Computed values

Crystal; Symmetry; Case; Theory; Remark; Result; lab value
ordered CsAcSe₀.₅S₁.₅; #6; uniaxially strained by +1.6% along [100]; PBEsol; without LO-TO splitting; top zone-centre optical mode 227 cm-1; -
Zr₃Au; #123; -; r2SCAN; -; "density of states within about 0.2 eV of the Fermi energy 0.729 states/eV per atom; mean magnitude of the group velocity on the Fermi surface 2.989 10⁵ m/s; direction-averaged ωp 3.242 eV; Drude ħω_p (ab-plane component) 3.462 eV; ħω_p,c 2.749 eV; direction-averaged ρλ 19.69 10⁻¹⁶ Ω m²"; -
fluorite-type lead fluoride; -; -; HSE06; -; calculated Eg 5.74 eV; band gap = 5.0 eV (cubic)
Rb₃TeH; #221; -; PBEsol; -; lowest ω_opt(Γ) (< 0 if imaginary) 40.76 cm-1; -
ZrPdIn; #63; -; PBEsol; -; E_f -0.58 eV per atom; -
Rb₂NaCe₃S₆; #12; -; PET-OMat-S (machine-learned potential); -; "G_VRH 20.68 GPa; Young's modulus (Voigt–Reuss–Hill average) 51.88 GPa; ω_max(Γ) of the simulation cell 237.7 cm-1; alloy formation enthalpy from the R-3m parent compounds RbCeS₂ and NaCeS₂ 24.92 meV per atom; Hill-averaged Poisson ratio 0.255; longitudinal sound speed in the polycrystalline material 4.033 km s⁻¹"; -
CsAlSe2; Ama2; -; r2SCAN; -; atomic volume 38.8 Å³ per atom; -
double perovskite strontium aluminum tantalate; -; -; HSE06; -; "length of lattice vector a 7.785 angstrom; ρ 6.747 g/cm³; avg. NN distance rNN 2.089 angstrom; shortest bond length from Al to its first coordination sphere 1.915 angstrom; distance from Al to its farthest first-shell neighbor 1.915 angstrom"; a = 7.791 Å (double perovskite)
YAgS₂; #25; -; PBEsol; -; incompressibility 68 GPa; -
CuPF₆ (copper(I) hexafluorophosphate); #225; -; PBEsol; doubtful; hole effective mass mh* harmonically averaged over directions 5.633 mₑ; -
Sc₃In₂Al₂N₇; #166; -; r2SCAN; -; lowest ω_opt(Γ) (< 0 if imaginary) 76.07 cm-1; -
CsNbI₆; #166; -; PET-MAD-S 1.6 (machine-learned potential); -; E_f -0.99 eV per atom; -
W₃VCN; #44; (010) in-plane biaxial strain of +3%; HSE06; -; "density of states within about 0.2 eV of the Fermi energy 0.262 states/eV per atom; E_strained − E_unstrained 47.90 meV per atom; mean in-plane stress σ∥ (positive = tensile) 20.59 GPa"; -
ordered CsMgAuSe₀.₅S₁.₅; #8; -; r2SCAN; -; atomic volume 28.1 Å³ per atom; -
ordered AlP₀.₈As₀.₂; #44; -; PBEsol; doubtful; static dielectric constant 10.7; -
CsKS; #129; -; PBEsol; -; "direction-averaged n(0) 1.937; optical anisotropy Δn (ne − no) 0.064"; -
GaAs (gallium arsenide); -; +6.75% shear deformation between [001] and [110]; PBEsol+D3; -; "E_strained − E_unstrained 17.43 meV per atom; shear stress 3.647 GPa"; -
LaCoPt₂Al₂; #66; -; PBEsol; -; mean bond length at the Co site for 8-fold coordination 2.613 angstrom; -
ordered NaMgP₀.₅Sb₀.₅; #99; -; PBEsol; without LO-TO splitting; top zone-centre optical mode 316 cm-1; -
CClN; #59; -; LDA; -; lowest ω_opt(Γ) (< 0 if imaginary) 84.20 cm-1; -
RbKLiP; #186; -; PET-OMat-S (machine-learned potential); -; "G_VRH 6.70 GPa; Young's modulus (Voigt–Reuss–Hill average) 16.40 GPa; elastic stiffness coefficient c11 31.38 GPa; elastic stiffness coefficient c12 13.66 GPa; elastic stiffness coefficient c13 3.76 GPa; elastic stiffness coefficient c33 7.96 GPa"; -
MgCd₂ZnSO₃; #6; uniaxially strained by +0.8% along [010]; HSE12s; -; lowest ω_opt(Γ) (< 0 if imaginary) 69.66 cm-1; -
SrClI; #12; -; r2SCAN+rVV10; -; ω_max(Γ) of the simulation cell 204.5 cm-1; -
Ca₂ZnWO₆; #87; -; LDA; -; E_f -2.80 eV per atom; -
AgInSe₂ (silver indium selenide); #156; -; r2SCAN; -; atomic volume 28.4 Å³ per atom; AgInSe2 (I-42d): volume = 27.27 Å³/atom (diffraction)
ordered Rb₀.₅K₀.₅CaP; #99; -; PBEsol; -; E_f -0.79 eV per atom; -
ordered Ba₀.₅Sr₀.₅SeO₄; #164; -; r2SCAN+D3(BJ)-ATM; -; "mean electronic dielectric constant ε∞ 2.524; direction-averaged n(0) 1.589; optical anisotropy Δn (ne − no) -0.029"; -
Au₃As; #221; -; r2SCAN; -; atomic volume 29.2 Å³ per atom; -
ordered AlP₀.₂As₀.₄Sb₀.₄; #44; -; HSE06; doubtful; electron effective mass 0.34 mₑ; -
ordered Hg₀.₈Cd₀.₂Se₀.₄Te₀.₆; #44; (010) in-plane biaxial strain of -1%; Stillinger-Weber (force field); -; "E_strained − E_unstrained 1.417 meV per atom; mean in-plane stress σ∥ (positive = tensile) -0.720 GPa"; -
MgRuGa; I4mm; -; HSE06; without LO-TO splitting; top zone-centre optical mode 325 cm-1; -
BeS (beryllium sulfide); #164; -; SevenNet-l3i5+D3(BJ) (machine-learned potential); -; atomic volume 15.2 Å³ per atom; -